Simulation summary

## cubic titanium disulphide, +2.25% (001) biaxial strain, out-of-plane dimension fixed
GFN1-xTB (tight binding) results
calculated direct gap E<sub>g</sub>,dir: 0.321 eV

## AlPS<sub>2</sub>Te<sub>2</sub> [C2], (001) biaxial strain, ε = +1.5%
PBE+D3 results
mean atomic volume: 30.7 Å^3/atom

## Ga<sub>4</sub>SbP<sub>4</sub>As [R3m]
DFT-LDA results
heat of formation: -0.14 eV atom⁻¹

## Pd<sub>3</sub>Ge [Pm-3m]
PET-OMat-S (machine-learned potential) results
mean atomic volume: 15.2 Å^3/atom

## rhombohedral BaTiO3 [R3m], -1.5% uniaxial strain along [0001]
DFT (PBE) results
lattice parameter a: 5.756 angstrom
c: 6.991 angstrom
theoretical density: 5.791 g/cm³
nearest-neighbor distance averaged over all atoms: 2.061 angstrom
min. Ba–1NN distance: 2.787 angstrom
maximum first-shell bond length around barium: 2.940 angstrom
lab value: unstrained BaTiO3 (R3m): a = 5.656, c = 6.953 Å (diffraction); unstrained BaTiO3 (phase not stated): density 6.017 g/cm³ (annealed commercial powder, X-ray diffraction)

## NaYMn<sub>2</sub>O<sub>6</sub> [P-6m2]
SevenNet-l3i5 (machine-learned potential) results
mean atomic volume: 11.5 Å^3/atom

## SnSiO<sub>4</sub> [F-43m]
DFT (PBE) results
polycrystalline Poisson's ratio ν (Hill average): 0.391
longitudinal wave velocity of the polycrystalline aggregate: 7.027 km s⁻¹
transverse wave speed c<sub>T</sub> in a polycrystalline solid: 2.973 km s⁻¹
θ<sub>D</sub> from the mean sound velocity: 352.6 K

## Sc<sub>2</sub>V<sub>2</sub>NiCu [P4/mmm]
WC results
density of electronic states g(E) within roughly 0.2 eV on either side of the Fermi level: 0.915 states/eV per atom

## LaFeSi [P4/nmm], pressure: 15 GPa
DFT (PBEsol) results
lattice parameter a: 3.915 angstrom
c: 6.460 angstrom
theoretical density: 7.473 g/cm³
nearest-neighbor distance averaged over all atoms: 2.466 angstrom
min. Si–1NN distance: 2.242 angstrom
maximum first-shell bond length around silicon: 2.242 angstrom
lab value: LaFeSi (Cu2Sb type, P4/nmm) at ambient pressure: a = 4.052, c = 7.179 Å

## CaCdO<sub>2</sub> [Pmma], same cell size and shape as CaPbO<sub>2</sub>
DFT (PBE) results
calculated energy band gap: 0.00 eV
lab value: unstrained Cd0.5Ca0.5O (alloy, Fm-3m): optical gap 2.83 eV

## AuCuSn<sub>2</sub> [Pnnm]
SCAN results
density of electronic states g(E) within roughly 0.2 eV on either side of the Fermi level: 0.312 states/eV per atom

## rhombohedral bismuth iron oxide [R3c], (0001) biaxial strain, ε = +3.6%
mBJ results
net magnetic moment μ: 0.00 μB/atom
lab value: BiFeO3 (perovskite): saturation moment per atom 0.01 μB (in a saturating field, 5 K, weak ferromagnetism of canted antiferromagnet, epitaxial film, SQUID magnetometry)